Compound, Space group, System, Theory, Remark, Result, measured
CoFe, Amm2, (100) in-plane biaxial strain of -2.4%, PBEsol, -, DOS within ~0.2 eV of EF 0.955 states/eV per atom; near-EF spin polarization -55.27 %; maximum atom-resolved spin moment 2.543 Bohr magnetons; mean in-plane stress σ∥ (positive = tensile) -11.36 GPa, "unstrained Fe0.5Co0.5 (alloy): ordered moment = 2.9 μB (for Fe, neutron diffraction)"
CsSnI2Br perovskite, P4/mmm, -0.75% uniaxial strain along [100], PBE+D3, doubtful: the gap is so narrow that the bands may be crossed or inverted, theoretical minimum direct band gap 0.099 eV, "CsSnI2Br (alloy, Pm-3m): band gap = 1.41 eV (film, 295 K, diffuse reflectance)"
Mg2AuIn, Pmm2, (010) in-plane biaxial strain of -2%, PET-OMat-S (machine-learned potential), -, strain energy per atom 4.237 meV per atom; mean in-plane stress σ∥ (positive = tensile) -1.615 GPa, -
NaScF4, R-3m, -, PBE, -, theoretical bandgap energy 6.35 eV, -
Sc2GaN3, P3m1, ordered P3m1 structure with 17% unlike-atom pairs, PBEsol, -, lattice parameter along the a axis 3.409 Å; unit-cell edge length c 15.67 Å; ρ_calc 4.247 g/cm³; nearest-neighbor distance averaged over all atoms 2.022 Å, -
SnSi3C2Ge2, Pm, -, GFN1-xTB (tight binding), -, volume per atom 16.3 Å³/atom, -
Au4In7Sb, Amm2, +3% uniaxial strain along [010], PBEsol, -, theoretical bandgap energy 0.00 eV, -
GaAlNBi, Pmm2, -, WC, -, DOS within ~0.2 eV of EF 0.354 states/eV per atom, -